compound & symmetry & system & method & remark & ΔE$_f$ [eV per atom] & experimental value \\
\hline
CoGe$_2$NiSi$_2$ & P4mm, no. 99 & (1,1) superlattice & PET-OMat-S (machine-learned potential) & - & -0.28 & - \\
Cs2CdPbBr6 & P4/mmm & 2 + 2 superlattice & PET-OMAD-S (machine-learned potential) & - & -1.37 & - \\
GeSiTi$_2$Zr$_2$ & Amm2, no. 38 & (1,1) superlattice & PET-OMAD-S (machine-learned potential) & - & -0.74 & - \\
BiSbSe$_3$ & Cc, no. 9 & - & DFT-PBEsol & doubtful: it includes the strain energy of another functional's geometry & -0.20 & - \\
Cu$_3$NRh & Pm$\bar{3}$m, no. 221 & - & MACE-MPA-0 (machine-learned potential) & - & 0.31 & - \\
TiNbRe2 & C2/m & - & MACE-MPA-0 (machine-learned potential) & - & -0.25 & - \\
Al$_2$AsGaInP$_2$Sb & Pm, no. 6 & (1,1) superlattice & DFT-PBEsol & - & -0.25 & - \\
C$_2$HfZr & C2/m, no. 12 & - & PET-OMAD-S (machine-learned potential) & - & -0.97 & - \\
Ag$_2$AsBa$_2$Bi & P$\bar{3}$m1, no. 164 & (2,2) superlattice & DFT-PBEsol & - & -0.71 & - \\
Co$_3$MoNi$_3$W & P$\bar{6}$m2, no. 187 & (1,1) superlattice & MACE-MPA-0 (machine-learned potential) & - & -0.06 & - \\
HfSTe & - & sheet & PET-MAD-S 1.6 (machine-learned potential) & doubtful: it includes the strain energy of another functional's geometry & -1.16 & - \\
Br$_3$I$_3$MgSn$_2$ & P$\bar{3}$1m, no. 162 & (2,2) superlattice & PET-OMat-S+D3(BJ) (machine-learned potential) & - & -1.08 & - \\
Ge$_2$NbSi$_6$TaW$_2$ & Pc, no. 7 & (2,2) superlattice & DFT (LDA) & doubtful: it includes the strain energy of another functional's geometry & -0.39 & - \\
Br$_6$CsRbSn$_2$ & P4/mmm, no. 123 & (2,2) superlattice & DFT (LDA) & - & -1.44 & - \\
CoCu$_2$Pt$_2$RuTi$_2$ & Pmmm, no. 47 & (1,1) superlattice & DFT-PBEsol & - & -0.50 & - \\
Eu2SeTe & P4/mmm & - & DFT-PBEsol & - & -1.85 & - \\
Pb$_2$SSe$_2$Sn$_2$Te & P4/mmm, no. 123 & (3,3) superlattice & r2SCAN+rVV10 & doubtful: it includes the strain energy of another functional's geometry & -0.49 & - \\
HgGeO3 & R-3c & - & DFT-r2SCAN & doubtful: it includes the strain energy of another functional's geometry & -1.12 & - \\
PbSSeSn & P4/mmm, no. 123 & - & PET-OMat-S (machine-learned potential) & - & -0.47 & - \\
lead selenide (PbSe) & - & two-dimensional structure & DFT-r2SCAN & doubtful: it includes the strain energy of another functional's geometry & -0.42 & - \\
hafnium nitride (HfN) & P6$_3$/mmc, no. 194 & - & MACE-MPA-0 (machine-learned potential) & - & -1.78 & HfN (cubic, Fm-3m): formation enthalpy = -88.24 kcal/mol \\
WMoSe2S2 & P3m1 & 4 + 4 superlattice & r2SCAN+rVV10 & - & -0.85 & - \\
Zn4SeSTe2 & P3m1 & 1 + 1 superlattice & PET-OMat-S (machine-learned potential) & - & -0.57 & - \\
Co$_2$Hf & Fd$\bar{3}$m, no. 227 & - & DFT-PBEsol & - & -0.40 & formation enthalpy = -118.2 kJ/mol (298 K, direct synthesis calorimetry) \\
AlAsS$_2$Se$_2$ & P$\bar{4}$, no. 81 & - & PET-MAD-S 1.6+D3(BJ) (machine-learned potential) & - & -0.49 & - \\
cubic perovskite AgF$_3$Mg & - & - & DFT-PBEsol & doubtful: it includes the strain energy of another functional's geometry & -2.56 & - \\
GeO$_8$Si$_2$Sn & Pm, no. 6 & (1,1) superlattice & DFT-PBE & doubtful: it includes the strain energy of another functional's geometry & -1.97 & - \\
Co3Ge2 & P-6m2 & - & PET-OMat-S (machine-learned potential) & - & -0.10 & - \\
Al$_2$LaO$_6$Y & R$\bar{3}$, no. 148 & (2,2) superlattice & MACE-MPA-0 (machine-learned potential) & - & -3.44 & - \\
Al$_2$MnNi$_3$Zn$_2$ & P4mm, no. 99 & (2,2) superlattice & MACE-MPA-0 (machine-learned potential) & - & -0.37 & - \\
InAlO3 & Cm & - & DFT-PBEsol & - & -2.21 & - \\
LiMgAs & P4/nmm & - & r2SCAN+rVV10 & doubtful: it includes the strain energy of another functional's geometry & -0.79 & - \\